Compound & Symmetry & Case & Method & Remark & Result & lab value \\
\hline
tetragonal F5 Fr1 Ge2 & I4/mmm, #139 & - & HSE06 & without LO-TO splitting & maximum zone-center phonon frequency (no LO-TO splitting) 245 1/cm & - \\
orthorhombic Ca2 Ge1 O4 & Fddd, #70 & with the lattice vectors of Sr$_{2}$GeO$_{4}$ & HISS & - & calculated direct gap E$_{g}$,dir 5.828 eV & - \\
trigonal Ba3 Nb2 O9 Sr1 & P$\bar{3}$m1, #164 & biaxially strained by -1.5% in the (10$\bar{1}$0) plane & HSE06 & - & wavenumber of the lowest-lying optical phonon at the Brillouin zone centre (negative if imaginary) -100.2 1/cm & - \\
orthorhombic Br3 Cl3 S1 Tl2 & Fmm2, #42 & - & LDA & - & mean clamped-ion dielectric constant 6.903; n$_{∞}$ (orientational average) 2.627 & - \\
cubic Li1 O4 Rb1 S1 & F$\bar{4}$3m, #216 & - & PBEsol & - & ε(0) 8 & - \\
RbLiZnS2 & C2/c & - & r2SCAN & - & ε(0) 9 & - \\
CdI2-type SnSe$_{2}$ & - & +1% strain applied along the [0001] axis & rev-vdW-DF2 & - & wavenumber of the lowest-lying optical phonon at the Brillouin zone centre (negative if imaginary) 117.6 1/cm; average lattice thermal conductivity at 300 K 5.012 W m-1 K-1; κ$_{L}$ (⊥ c, 300 K) 6.968 W m-1 K-1; phonon thermal conductivity along the c-axis at 300 K 1.101 W m-1 K-1; lattice thermal conductivity (κ$_{xx}$ + κ$_{yy}$ + κ$_{zz}$)/3 at 300 K with one isotope per element 5.088 W m-1 K-1 & unstrained SnSe2 (P-3m1): thermal conductivity 6.9 W/(m K) (single crystal, in the basal plane, 300 K, laser flash), thermal conductivity 0.9 W/(m K) (single crystal, along c, 300 K, laser flash) \\
triclinic Be1 Cd1 Ge1 O1 S3 & P1, #1 & biaxially strained by +2% in the (010) plane & WC & - & calculated electronic band gap 1.6 eV & - \\
WN & Pm-3m & +2% biaxial strain in the (001) plane & MACE-MPA-0 (machine-learned potential) & - & average volume per atom 12 A^3/atom & unstrained WN (P-6m2): volume 10.23 Å³/atom (diffraction) \\
InGaAl6N8 & P3m1 & - & HISS & - & calculated electronic band gap 3.0 eV & - \\
Hg2Zn3Se4Te & R3m & -1% biaxial strain in the (0001) plane & PBEsol & - & strain energy E$_{s}$ 1.563 meV atom⁻¹; average in-plane normal stress (+ tensile, − compressive) -0.955 GPa & - \\
monoclinic Ga2 S1 Se1 Te1 & Cc, #9 & - & r2SCAN & - & ε(0) 11 & - \\
monoclinic Ge5 Sn1 & Cm, #8 & - & LDA & - & density of states within about 0.4 eV of the Fermi energy 0.082 states/eV per atom & - \\
cubic Al1 Cu1 Ni1 Ti1 & F$\bar{4}$3m, #216 & biaxially strained by +1% in the (001) plane & PBEsol & without LO-TO splitting & maximum zone-center phonon frequency (no LO-TO splitting) 320 1/cm & - \\
trigonal Hf2 O1 Ti2 & P$\bar{3}$m1, #164 & - & LDA & - & heat of formation -1.1 eV per atom & - \\
MgCd5Te6 & C222 & +4.5% shear strain between [010] and [001] & r2SCAN & - & strain energy E$_{s}$ 4.348 meV atom⁻¹; shear stress component 0.885 GPa & - \\